Simulation summary

We ran PBE+D3(BJ) on In4TeSeS2 (space group P3m1) (+0.5% biaxial strain in the (0001) plane) and found that its theoretical band-gap energy is 0.19 eV.
We ran PBE+D3(BJ)+SOC on tetragonal CuMgNaTe2 (space group P-4m2, No. 115) and found that its theoretical band-gap energy is 0.96 eV.
We ran HSE06@PBE on tetragonal Al2As3Ga2P (space group P-4m2, No. 115) ((001) in-plane biaxial strain of -0.5%) and found that its theoretical band-gap energy is 1.86 eV.
When tetragonal Na6O5Pb (space group I4mm, No. 107) is calculated with PBE0@PBE, the theoretical band-gap energy is 3.18 eV.
We ran PBE0 on GeSc2Se2Te2 (space group I-4m2) (+1.5% biaxial strain in the (001) plane) (remark: doubtful: the step to a band edge, which was taken from another method's bands, may not hold here) and found that its theoretical band-gap energy is 1.49 eV.
We ran r2SCAN+rVV10 on cubic Cu3O12Si4 (space group Im-3, No. 204) and found that its theoretical band-gap energy is 0.00 eV.
We ran GGA-PBEsol on a two-dimensional structure of BiSbSe2Te and found that its theoretical band-gap energy is 0.85 eV.
When hexagonal MoSe4W (space group P-6m2, No. 187) (+2.4% shear, axes [1-100] and [11-20]) is calculated with GFN1-xTB (tight binding), the theoretical band-gap energy is 1.10 eV. In experiments on Mo0.5W0.5Se2 (monolayer, P63/mmc), the optical gap is 1.57 eV (monolayer, 300 K, photoluminescence).
When monoclinic AlO3Sc (space group Cm, No. 8) is calculated with GGA-PBE, the theoretical band-gap energy is 4.31 eV.
We ran GW (G₀W₀@PBE) on rhombohedral Al2AsSb (space group R3m, No. 160) (under uniaxial strain of +3% in the [11-20] direction) and found that its theoretical band-gap energy is 0.90 eV.
We ran HSE06@PBE on a two-dimensional structure of CdCl4Zn (biaxial in-plane strain ε = +1%) and found that its theoretical band-gap energy is 5.35 eV.
We ran rVV10 on trigonal C3GeSn4 (space group P3m1, No. 156) and found that its theoretical band-gap energy is 0.00 eV.
When rhombohedral Cd2SeTe4Zn3 (space group R3m, No. 160) (under uniaxial strain of -0.8% in the [1-100] direction) is calculated with DFT-LDA, the theoretical band-gap energy is 0.43 eV.
When a two-dimensional structure of Cl2Ni is calculated with HSEsol, the theoretical band-gap energy is 3.89 eV.
When hexagonal AlGaIn2O6 (space group P-6m2, No. 187) ((0001) in-plane biaxial strain of -1.5%) is calculated with HSE06@PBE, the theoretical band-gap energy is 3.64 eV.
We ran r²SCAN on tetragonal Hf2O6SnSr (space group P4/mmm, No. 123) (under 4 GPa pressure) and found that its theoretical band-gap energy is 3.47 eV.
When hexagonal CHg2Sr2Te (space group P-6, No. 174) (under 1.5 GPa pressure) is calculated with BLYP, the theoretical band-gap energy is 0.00 eV.
We ran DFT-LDA on trigonal BCuSe2 (space group P3m1, No. 156) and found that its theoretical band-gap energy is 0.00 eV.
When orthorhombic Pb7S2Se5 (space group Immm, No. 71) is calculated with revTPSS, the theoretical band-gap energy is 0.46 eV.
When β-Cl2Mg ((0001) in-plane biaxial strain of +0.5%) is calculated with GW (G₀W₀@PBE), the theoretical band-gap energy is 8.05 eV. In experiments on unstrained Cl2Mg (R-3m), the band gap is 9.2 eV.
When RuMoN2 (space group R-3m) (at 6 GPa) is calculated with r2SCAN+rVV10, the theoretical band-gap energy is 0.00 eV.
When MgGeTi2O6 (space group R3) is calculated with GGA-PBE, the theoretical band-gap energy is 1.75 eV.
When CoCuGeSi (space group Pm) is calculated with GGA-PBEsol, the theoretical band-gap energy is 0.00 eV.
When trigonal CdSe2Zn (space group P3m1, No. 156) (at the lattice parameters of CdZnS2) is calculated with HSEsol, the theoretical band-gap energy is 2.06 eV. In experiments on unstrained CdSe2Zn (alloy, F-43m), the band gap is 2.1 eV (experimental value quoted from Adachi's 2009 compilation).